Calculated properties

Ag2V2O7 (C2/c) by r²SCAN+U => site magnetic moment (max.) 0.35 μ_B, spontaneous magnetization 0.00 T, min(E_non-FM) − EFM -27 meV per magnetic atom
Sr2CoSb2 (No. 122) by r²SCAN+rVV10 => site magnetic moment (max.) 2.08 μ_B, spontaneous magnetization 0.00 T
Ti3CrC4 (No. 12) by r2SCAN (remark: the magnetic order is undecided) => site magnetic moment (max.) 1.72 μ_B, spontaneous magnetization 0.26 T, magnitude of the spin polarization at the Fermi level 48 %, min(E_non-FM) − EFM -2.4 meV per magnetic atom
Ti17S18 (C2) by r2SCAN (remark: the magnetic order is undecided) => site magnetic moment (max.) 0.43 μ_B, spontaneous magnetization 0.00 T, magnitude of the spin polarization at the Fermi level 0.00 %, min(E_non-FM) − EFM -3 meV per magnetic atom
La3SbN (No. 166) by r2SCAN (remark: the magnetic order is undecided) => site magnetic moment (max.) 0.04 μ_B, spontaneous magnetization 0.03 T, magnitude of the spin polarization at the Fermi level 6 %
MoCoSi (No. 189) by r2SCAN => site magnetic moment (max.) 1.09 μ_B, spontaneous magnetization 0.48 T, magnitude of the spin polarization at the Fermi level 15 %, min(E_non-FM) − EFM 35 meV per magnetic atom
TlFeO3 (No. 62) by r²SCAN+U => site magnetic moment (max.) 3.96 μ_B, spontaneous magnetization 0.00 T, min(E_non-FM) − EFM -189 meV per magnetic atom
L10 NiCu by r2SCAN => site magnetic moment (max.) 0.37 μ_B, spontaneous magnetization 0.19 T, magnitude of the spin polarization at the Fermi level 57 %, min(E_non-FM) − EFM 7 meV per magnetic atom
KHf12B16Bi7 (No. 160) by r²SCAN+rVV10 (remark: the magnetic order is undecided) => site magnetic moment (max.) 0.08 μ_B, spontaneous magnetization 0.02 T, magnitude of the spin polarization at the Fermi level 2 %
Nb5Sb9Se20 (P1) by r²SCAN+D4 (remark: the magnetic order is undecided) => site magnetic moment (max.) 0.91 μ_B, spontaneous magnetization 0.03 T, magnitude of the spin polarization at the Fermi level 60 %, min(E_non-FM) − EFM 0.0 meV per magnetic atom
CsBa4Ge3 (No. 140) by r²SCAN+rVV10 (remark: the magnetic order is undecided) => site magnetic moment (max.) 0.05 μ_B, spontaneous magnetization 0.01 T
CaMnO2 (No. 166) by r²SCAN+U => site magnetic moment (max.) 4.31 μ_B, spontaneous magnetization 0.00 T, min(E_non-FM) − EFM -11 meV per magnetic atom
Ag6CrCl8 (No. 139) by r2SCAN (remark: the magnetic order is undecided) => site magnetic moment (max.) 3.46 μ_B, spontaneous magnetization 0.14 T, min(E_non-FM) − EFM 0.0 meV per magnetic atom
Ti2Fe3Sb2 (No. 160) by r2SCAN => site magnetic moment (max.) 1.53 μ_B, spontaneous magnetization 0.00 T, magnitude of the spin polarization at the Fermi level 0.00 %, min(E_non-FM) − EFM -37 meV per magnetic atom
CoCuGa2 (No. 225) by r2SCAN => site magnetic moment (max.) 0.88 μ_B, spontaneous magnetization 0.00 T, magnitude of the spin polarization at the Fermi level 0.00 %, min(E_non-FM) − EFM -33 meV per magnetic atom
Fe3CuAl4 (P1) by r2SCAN (remark: the magnetic order is undecided) => site magnetic moment (max.) 2.50 μ_B, spontaneous magnetization 0.00 T, magnitude of the spin polarization at the Fermi level 0.00 %
GaNb4S9 (P3m1) by r²SCAN+rVV10 (remark: the magnetic order is undecided) => site magnetic moment (max.) 0.11 μ_B, spontaneous magnetization 0.02 T, magnitude of the spin polarization at the Fermi level 17 %
Sr6Cr2Ge3WO18 (P-3m1) by r2SCAN => site magnetic moment (max.) 2.29 μ_B, spontaneous magnetization 0.00 T, min(E_non-FM) − EFM -25 meV per magnetic atom
CoPd2 (No. 129) by r2SCAN (remark: the magnetic order is undecided) => site magnetic moment (max.) 2.16 μ_B, spontaneous magnetization 0.72 T, magnitude of the spin polarization at the Fermi level 63 %, min(E_non-FM) − EFM 5 meV per magnetic atom
Y12Co5Al (No. 71) by r2SCAN => site magnetic moment (max.) 1.52 μ_B, spontaneous magnetization 0.00 T, magnitude of the spin polarization at the Fermi level 0.00 %, min(E_non-FM) − EFM -16 meV per magnetic atom
Ag8HfNb7O24 (R3) by r2SCAN (remark: the magnetic order is undecided) => site magnetic moment (max.) 0.10 μ_B, spontaneous magnetization 0.02 T, magnitude of the spin polarization at the Fermi level 67 %, min(E_non-FM) − EFM 3 meV per magnetic atom
SrCe2O4 (No. 63) by r2SCAN (remark: the magnetic order is undecided) => site magnetic moment (max.) 0.88 μ_B, spontaneous magnetization 0.20 T, magnitude of the spin polarization at the Fermi level 91 %, min(E_non-FM) − EFM 0.5 meV per magnetic atom
Ni4GeO6 (No. 51) by r²SCAN+U => site magnetic moment (max.) 1.69 μ_B, spontaneous magnetization 0.00 T, min(E_non-FM) − EFM -75 meV per magnetic atom
rhombohedral CrCl3 (R-3) by r²SCAN+U+rVV10 (remark: the magnetic order is undecided) => site magnetic moment (max.) 2.74 μ_B, spontaneous magnetization 0.39 T, min(E_non-FM) − EFM 0.0 meV per magnetic atom [expt.: ordered moment 2.86 μB (for Cr, at 5.5 K, by neutron diffraction, on a single crystal), saturation magnetisation 0.39 T (BiI3 type)]
NiPd (No. 12) by r2SCAN => site magnetic moment (max.) 1.03 μ_B, spontaneous magnetization 0.53 T, magnitude of the spin polarization at the Fermi level 65 %, min(E_non-FM) − EFM 19.2 meV per magnetic atom
Ba3Cu3Sc4O12 (I4/mcm) by r²SCAN+U (remark: the magnetic order is undecided) => site magnetic moment (max.) 0.62 μ_B, spontaneous magnetization 0.12 T, min(E_non-FM) − EFM 0.0 meV per magnetic atom [expt.: ordered moment 1 μB (tetragonal perovskite-derived 334 phase, powder, for Cu, 2 K, isothermal magnetization)]
Cr3Nb9S16 (No. 164) by r2SCAN (remark: the magnetic order is undecided) => site magnetic moment (max.) 3.33 μ_B, spontaneous magnetization 0.05 T, magnitude of the spin polarization at the Fermi level 6 %
Tb4Zr2N5 (P-3m1) by r2SCAN (remark: 4f moments left out; the magnetic order is undecided) => site magnetic moment (max.) 0.15 μ_B, spontaneous magnetization 0.07 T, magnitude of the spin polarization at the Fermi level 9 %, min(E_non-FM) − EFM 0.0 meV per magnetic atom
Y2CuSi (No. 160) by r²SCAN+rVV10 => site magnetic moment (max.) 0.11 μ_B, spontaneous magnetization 0.01 T, magnitude of the spin polarization at the Fermi level 4 %, min(E_non-FM) − EFM 29 meV per magnetic atom
Mn2FeN3 (No. 139) by r2SCAN => site magnetic moment (max.) 3.38 μ_B, spontaneous magnetization 0.00 T, magnitude of the spin polarization at the Fermi level 0.00 %, min(E_non-FM) − EFM -68 meV per magnetic atom
BeHfTe (No. 129) by r2SCAN => site magnetic moment (max.) 0.30 μ_B, spontaneous magnetization 0.00 T, magnitude of the spin polarization at the Fermi level 0.00 %, min(E_non-FM) − EFM -15 meV per magnetic atom
HfV4O6 (Pnma) by r²SCAN+U => site magnetic moment (max.) 2.11 μ_B, spontaneous magnetization 0.00 T, min(E_non-FM) − EFM -465 meV per magnetic atom